DFT results

With r2SCAN+SOC, we obtain for ordered PbS0.25Se0.75 (Pmmm) a mean atomic volume of 28.6 Å^3/atom.

Calculations on Li2SrSiO4 (lithium strontium orthosilicate) (I-42m) with MACE-MPA-0 (machine-learned potential) yield a mean atomic volume of 11.5 Å^3/atom.

When Ag2GeS3 (Cmc21) is measured, the volume is 22.06 Å³/atom (diffraction). With MACE-MPA-0 (machine-learned potential), we obtain for Ag2GeS3 (Cmc21) a mean atomic volume of 23.2 Å^3/atom.

Calculations on CsKMg2P2 (P4mm) with PET-OMat-S+D3(BJ) (machine-learned potential) yield a mean atomic volume of 26.4 Å^3/atom.